DFT results

Cd4ZnSeTe4 [I-4m2], -0.75% biaxial strain in the (001) plane by PET-MAD-S 1.6 (machine-learned potential) → energy relative to the unstrained cell 0.512 meV/atom, mean in-plane stress, positive in tension -0.340 GPa
wurtzite InAs, -1% uniaxial strain along [11-20] by r2SCAN+D3(BJ)-ATM+SOC → volume 28.0 Å³ per atom; vs lab value: unstrained InAs (F-43m): volume 27.79 Å³/atom (diffraction)
Ga3AlSb4 [P-43m], at 4 GPa by DFT-r2SCAN (remark: doubtful: the differences between the cells may be largely numerical noise or rounding) → lowest optical phonon at the zone centre (negative if imaginary) 46.51 cm⁻¹
Ba2LaSbO6 [R-3] by vdW-DF → computed smallest direct gap 3.055 eV
Sn2HgO2Cl2 [C2/m] by DFT-r2SCAN → mean electronic relative permittivity 4.755, long-wavelength refractive index (mean over directions) 2.181
CsRbMg2As2 [P4mm] by PET-OMAD-S (machine-learned potential) → elastic constant C44 10.40 GPa, Poisson's ratio (Hill average) 0.226, longitudinal speed of sound in a polycrystal 3.275 km/s, transverse speed of sound in a polycrystal 1.948 km/s, elastic Debye temperature 208.7 K
Hf4GaPb [I422], on the lattice of Hf4AlPb by MACE-MPA-0 (machine-learned potential) (remark: without LO-TO splitting) → highest zone-center phonon 176 cm⁻¹
Cu6SnWS8 [F-43m] by DFT-PBEsol → volume 19.2 Å³ per atom
VMo4 [R-3m] by DFT-r2SCAN → lattice constant a 4.405 Å, lattice constant c 13.51 Å, density 9.542 g/cm³, mean distance to the nearest neighbour 2.685 Å
Ni4Se3O [I-42m] by AM05 (remark: doubtful: the cell and its end members may not have kept one structure) → energy of mixing from NiO and NiSe in the P42/mmc structure 101.9 meV/atom
Hg3SbI3 [Pm] by DFT-r2SCAN → mean distance from the Sb site to its 4 nearest neighbours 2.713 Å
Sc2Al3 [P4/m] by PET-MAD-S 1.6 (machine-learned potential) → bulk modulus 78 GPa
In2GaAlN2P2 [Amm2] by DFT-r2SCAN → density 4.940 g/cm³, mean distance to the nearest neighbour 2.140 Å, lattice constant a 3.586 Å, lattice constant b 7.527 Å, lattice constant c 10.37 Å, mean distance from Ga to its 4 nearest neighbours 2.181 Å
SrMg3Pd2 [P6/mmm] by rev-vdW-DF2 → density of states within about 0.2 eV of the Fermi level 0.418 states/eV per atom
Ti3Sn2S5Se5 [P3m1], at 2 GPa by r2SCAN+SOC → density of states within about 0.4 eV of the Fermi level 0.231 states/eV per atom
V3Al [Pm-3n], +0.75% uniaxial strain along [110] by DFT-HSE06 (remark: doubtful) → energy relative to the unstrained cell -5.565 meV/atom, uniaxial stress, positive in tension 0.914 GPa
CaLa2InS [P4/mmm] by MACE-MPA-0 (machine-learned potential) → highest zone-centre vibration of the computed cell 344.5 cm⁻¹
Cs2LiInF6 [P-3m1], +2.25% shear strain between [11-20] and [0001] by DFT-PBEsol → computed band gap 5.58 eV
La2InGaO6 [R-3] by PET-OMat-S (machine-learned potential) (remark: without LO-TO splitting) → highest zone-center phonon 623 cm⁻¹
CdZr2Al [P4/mmm] by DFT (LDA) → elastic Debye temperature 321.1 K
TaAu3 [Pmmn] by DFT-PBEsol → formation energy -0.07 eV per atom
Co2CrTe4 [P-42m] by r2SCAN+rVV10 (remark: not the ground state) → magnetic moment 0.79 μB per atom
PdAuSb2 [P-3m1] by DFT-r2SCAN → density of states within about 0.2 eV of the Fermi level 0.380 states/eV per atom, mean Fermi velocity 7.758 10⁵ m/s, Drude plasma energy (mean over directions) 6.327 eV, Drude plasma energy (in the basal plane) 6.643 eV, Drude plasma energy (along c) 5.642 eV, resistivity times mean free path, ρλ (mean over directions) 12.17 10⁻¹⁶ Ω m²
rock-salt GaAs by HISS → volume 18.6 Å³ per atom; vs lab value: GaAs (F-43m): volume 22.59 Å³/atom (diffraction)